Calculated properties

Calculations on Ge₂W [I4/mmm] with PBEsol yield a density of states N(E) averaged over approximately E_F ± 0.2 eV of 0.283 states/eV per atom and a Fermi-surface average of v_F of 4.640 10⁵ m/s. Calculations on CdPbSe₂ [R3m] with PBE yield a lowest q = 0 optical phonon frequency ν_opt (minus sign if imaginary) of 16.56 1/cm. Calculations on Nb₂P₃Ta [P3̄m1] with SevenNet-0 (machine-learned potential) yield an average volume per atom of 16.3 Å³ per atom. With LDA, we obtain for ordered Ge₀.₁Si₀.₉ [I4̄] (remark: doubtful) an average electron effective mass of 0.25 m_e. With r2SCAN+D4, we obtain for AlLaO₃ [Imma] ((001)-plane biaxial strain: +1.2%) an average electron effective mass of 0.62 m_e. Calculations on anatase O₂Ti [I4₁/amd] ((001)-plane biaxial strain: +2%) with PBEsol (remark: without LO-TO splitting) yield a highest-frequency Γ mode without LO–TO splitting of 575 1/cm. Experiment gives unstrained O2Ti (anatase, I41/amd) a highest zone-centre phonon of 639 cm⁻¹ (powder, Raman). With PBEsol+D3, we obtain for ordered KNaSi₀.₂₅Ge₀.₇₅As₂ [C2] ((001)-plane biaxial strain: -3.6%) an average electron effective mass of 1.04 m_e. With PBEsol, we obtain for Cu₂TaTi [Pmmm] (remark: without LO-TO splitting) a highest-frequency Γ mode without LO–TO splitting of 270 1/cm.